According to r²SCAN, monoclinic AgCaI2Br in C2, #5 has a computed VBM–CBM gap of 2.86 eV.
At the r²SCAN level, Ti2Sn in I4/mmm (+2.4% shear strain between [001] and [100]) shows a computed VBM–CBM gap of 0.00 eV.
At the BEEF-vdW level, trigonal Ga2Cu2ScMg in P-3m1, #164 shows a computed VBM–CBM gap of 0.00 eV.
At the HSE level, rhombohedral HgZnO2 in R-3m, #166 shows a computed VBM–CBM gap of 2.37 eV.
According to HSE, rhombohedral RhAu2CsCl6 in R-3, #148 has a computed VBM–CBM gap of 2.72 eV.
According to HSE, zincblende cadmium sulphide (+1% (111) biaxial strain) has a computed VBM–CBM gap of 1.98 eV. As measured, unstrained CdS (F-43m) has a band gap of 2.5 eV.
According to HSE, cubic RhNaRb2F6 in Fm-3m, #225 has a computed VBM–CBM gap of 4.52 eV.
At the HSE level, LiCuTe in F-43m shows a computed VBM–CBM gap of 2.13 eV.
At the GGA-PBEsol level, cubic TiZr3C in Pm-3m, #221 shows a computed VBM–CBM gap of 0.00 eV.
At the HSE level, monoclinic indium vanadate in P2/c, #13 (at the lattice parameters of InTaO4) shows a computed VBM–CBM gap of 2.85 eV.
According to PBE0+SOC, baddeleyite-type TaNO has a computed VBM–CBM gap of 3.88 eV. When it is measured, the band gap is 2.5 eV (approximate value).
According to HISS, rhombohedral SnSb2Te4 in R-3m, #166 has a computed VBM–CBM gap of 0.61 eV.
According to r²SCAN, rhombohedral Tl2FBr in R-3m, #166 (at the lattice parameters of Cs2FBr) has a computed VBM–CBM gap of 2.73 eV.
According to DD-r2SCANH, wurtzite boron phosphide in P6_3mc, #186 (+2.25% (11-20) biaxial strain) has a computed VBM–CBM gap of 1.76 eV. In the lab, unstrained BP (sphalerite) shows a band gap of 2.1 eV (298 K, approximate).
At the evGW@r2SCAN level, K2NiF4-type ZrBa2O4 (-4.5% (001) biaxial strain) shows a computed VBM–CBM gap of 5.12 eV.
According to SG4, rhombohedral NaCsBr2 in R-3m, #166 (under an applied pressure of 3 GPa) has a computed VBM–CBM gap of 4.25 eV.